DFT results

crystal & space group & system & functional & remark & result & observed \\
\hline
Li$_{2}$Ag$_{3}$ & I4/mmm & (001) in-plane biaxial strain of +2.4% & r²SCAN & doubtful: the k-mesh, or the interpolation on it, may be too coarse & density of states within about 0.2 eV of the Fermi level 0.266 states/eV per atom & - \\
tetragonal ZrOS & P4/nmm & - & PET-OMat-S (machine-learned potential) & - & volume 13.9 Å³ per atom & ZrOS (P213): volume 15.40 Å³/atom (diffraction) \\
strontium hafnium nickel antimonide (SrHfNi2Sb4) & P4mm, tetragonal & under an applied pressure of 2 GPa & MACE-MPA-0 (machine-learned potential) & - & volume 22.3 Å³ per atom & - \\
SrC$_{2}$N$_{2}$S$_{2}$ & C2/c & [010] axis strained by -2.4%, remaining dimensions unchanged & PBE & - & energy relative to the unstrained cell 1.632 meV/atom; uniaxial stress, positive in tension -1.115 GPa & - \\
cubic perovskite RbZnF$_{3}$ & Pm-3m & - & PBE & without LO-TO splitting & highest zone-center phonon frequency 344 cm⁻¹ & - \\
In2TeSe & - & sheet, +2.25% biaxial strain in its plane & r²SCAN+SOC & without LO-TO splitting & highest zone-center phonon frequency 204 cm⁻¹ & - \\
InSbSeTe$_{2}$ & - & free-standing 2D crystal, at the lattice parameters of BiSbSeTe$_{2}$ & PBEsol & doubtful & ionization potential 4.83 eV & - \\
m-HfO$_{2}$ & - & -3% axial strain in the [001] direction & PBEsol & - & lattice constant a 5.075 Å; lattice constant b 5.206 Å; lattice constant c 5.088 Å; density 10.53 g/cm³; mean distance to the nearest neighbour 2.063 Å; shortest distance from Hf to its first shell of neighbours 2.034 Å & HfO2 (P21/c): a = 5.116, b = 5.172, c = 5.295 Å (on the paper's own axes); unstrained HfO2 (monoclinic, P21/c): density 10050 kg/m³ \\
CuGaS2 & P3m1 & +2% biaxial strain in the (0001) plane & PBEsol & - & density of states within about 0.2 eV of the Fermi level 0.142 states/eV per atom; energy relative to the unstrained cell 6.704 meV/atom; mean in-plane stress, positive in tension 2.869 GPa & - \\
rock salt KCl & Fm-3m & - & PBE0@PBE & - & theoretical band gap 7.10 eV & band gap 8.4 eV (direct) \\
SnPI & P3m1 & - & r²SCAN+rVV10 & - & volume 29.5 Å³ per atom & - \\
ScGa$_{3}$O$_{6}$ & Cm & (001) in-plane biaxial strain of +2.4% & PBEsol & - & longest distance from Sc to its first shell of neighbours 2.420 Å; strain normal to the (001) plane -1.912 % & - \\
TiNbGa2 & Pmmm & -2.25% biaxial strain in the (001) plane, other dimensions held & LDA & - & lowest optical phonon at the zone centre (negative if imaginary) 108.8 cm⁻¹ & - \\
In2Ga2AlP5 & R3m & - & RPBE & - & hole mass (harmonic mean over directions) 0.248 m_e & - \\
InSc$_{3}$N$_{4}$ & P4/mmm & at the lattice parameters of YSc$_{3}$N$_{4}$ & PBE & - & bulk modulus 157 GPa & - \\
Sr$_{2}$TiSnO$_{6}$ & P4mm & +2.25% equibiaxial strain in (001), other strain components zero & PBE & - & mean electron effective mass 0.56 electron masses & - \\
Sc$_{2}$GaN$_{3}$ & C2/c & - & PET-OMAD-S+D3(BJ) (machine-learned potential) & - & formation energy -1.54 eV per atom & - \\
AcI$_{3}$ & P6$_{3}$/m & - & r²SCAN & - & static dielectric constant 9.1 & - \\
KLiTa2O6 & R3 & - & PBEsol & - & formation energy -2.72 eV per atom & - \\
CsCl-type LiAg & - & - & PBEsol & - & volume 15.2 Å³ per atom & volume 15.90 Å³/atom (diffraction) \\
LiCo$_{6}$B$_{4}$ & P-6m2 & - & WC & doubtful: it includes the strain energy of another functional's geometry & formation energy -0.21 eV per atom & - \\
TaTiSi & F-43m & - & MS2 & - & density of states within about 0.2 eV of the Fermi level 0.912 states/eV per atom; mean Fermi velocity 3.796 10⁵ m/s; spin polarisation near the Fermi level -36.57 %; largest spin moment on one atom 1.038 μB & - \\
Ge$_{2}$SnS$_{2}$Te & Imm2 & - & PET-OMat-S (machine-learned potential) & without LO-TO splitting & highest zone-center phonon frequency 227 cm⁻¹ & - \\
AgHgPS$_{3}$ & Cc & - & mBJ & - & hole mass (harmonic mean over directions) 1.539 m_e & - \\